Calculated properties

DFT-HSE06 gives NaP$_{3}$O$_{8}$ (C2/m, #12) (uniaxial [001] strain of -3%) a V/N of 11.1 Å^3/atom.

DFT-r2SCAN gives 51R-SiC (R3m) (+2.4% uniaxial strain along [0001]) a V/N of 10.5 Å^3/atom. Experimentally, unstrained SiC (51-layer polytype, R3m) has a volume of 10.34 Å³/atom (diffraction).

MACE-MPA-0 (machine-learned potential) gives Pd2PtNi9 (P4/mmm) a V/N of 12.2 Å^3/atom.

DFT-r2SCAN gives InAu$_{6}$Ge (Fmmm, #69) a V/N of 18.5 Å^3/atom.

r2SCAN+D3(BJ) predicts that C2H6Se6 (P21/c) (at 6 GPa) has a V/N of 13.5 Å^3/atom.

SevenNet-0 (machine-learned potential) predicts that Cs2AlH4F (P4/mmm) has a V/N of 21.0 Å^3/atom.

r2SCAN+D3(BJ) gives C$_{8}$H$_{10}$N$_{2}$O$_{6}$ (P1, #1) (uniaxial [100] strain of -1.2%) a V/N of 8.9 Å^3/atom. When unstrained C8H10N2O6 (P1) is measured, the volume is 9.63 Å³/atom (293 K, diffraction).

HSE06+D3 predicts that PdN$_{2}$F$_{14}$ (I4/m, #87) ((001) in-plane biaxial strain of +4.5%) has a V/N of 13.5 Å^3/atom.

MACE-MPA-0 (machine-learned potential) gives Cu2GeS3 (Cm) a V/N of 18.8 Å^3/atom.

rVV10 gives Ga$_{2}$Se$_{2}$Te (R3m, #160) a V/N of 24.8 Å^3/atom. Experiment gives Ga2Se2Te (I41md) a volume of 28.26 Å³/atom (diffraction).

DFT-r2SCAN gives Ge$_{7}$S$_{6}$Te (R-3m, #166) a V/N of 20.5 Å^3/atom.

MACE-MPA-0 (machine-learned potential) gives Ni$_{3}$PtFe$_{3}$Mn (Cm, #8) (remark: not the ground state) a V/N of 12.2 Å^3/atom.

DFT-r2SCAN gives In$_{2}$Mg$_{3}$P$_{4}$ (C2/c, #15) (at a pressure of 6 GPa) a V/N of 20.7 Å^3/atom.

DFT-HSE06 predicts that Mg4ZnS5 (R3m) (-0.75% uniaxial strain along [11-20]) has a V/N of 22.0 Å^3/atom.

DFT-PBEsol gives ordered VTa$_{0.5}$Nb$_{0.5}$O$_{4}$ (Cmm2, #35) (NM calculation) a V/N of 10.6 Å^3/atom.

GFN1-xTB (tight binding) predicts that GaB5P6 (P3m1) (+3% biaxial strain in the (10-10) plane) has a V/N of 14.2 Å^3/atom.